Computed values

## V (Im-3m)
RPBE results
volume: 14 Å³/atom
measured: volume = 13.83 Å³/atom (diffraction)

## lithium bismuthate (LiBiO3) (R-3)
optB88-vdW results
volume: 13 Å³/atom

## GaS (P63mc)
PBE+D3(BJ) results
volume: 22 Å³/atom
measured: GaS (P63/mmc): volume = 21.57 Å³/atom (diffraction)

## FeNiB2 (Pmc21)
SevenNet-l3i5 (machine-learned potential) results
volume: 8 Å³/atom

## cubic germanium monosulfide (Fm-3m)
rev-vdW-DF2 results
volume: 20 Å³/atom
measured: GeS (Pnma): volume = 20.48 Å³/atom (diffraction)

## Na2NiCoAs2 (P-4m2), under biaxial strain of -1.5% in the (110) plane
DFT (PBE) results
volume: 18 Å³/atom

## AgAl (P-6m2)
revPBE results
volume: 17 Å³/atom
measured: AgAl (R-3m): volume = 17.18 Å³/atom (diffraction)

## HfTiV2N4 (P2/m)
optB88-vdW results
volume: 10 Å³/atom